Calculated properties

Fe7Pt2Ni5 (P4/mmm); PET-OMat-S (machine-learned potential); atomic volume 12.1 Å³ per atom
PdCo₅Ti₆ (Immm, no. 71); DFT-PBEsol; electronic DOS in a window of about ±0.4 eV centered on the Fermi energy 1.229 states/eV per atom; spin polarization P close to the Fermi level 6.15 %; maximum local spin moment 0.731 Bohr magnetons
Ti₄N₃SO (Cm, no. 8), -0.8% biaxial strain in the (001) plane; PET-OMat-S (machine-learned potential); elastic strain energy 1.773 meV/atom; ⟨σ∥⟩ (tension positive) -3.013 GPa
4H-ZnS, +1% biaxial strain in the (11-20) plane; DFT-r2SCAN; atomic volume 19.8 Å³ per atom [experiment: unstrained ZnS (4-layer polytype, P63mc): volume 19.81 Å³/atom (diffraction)]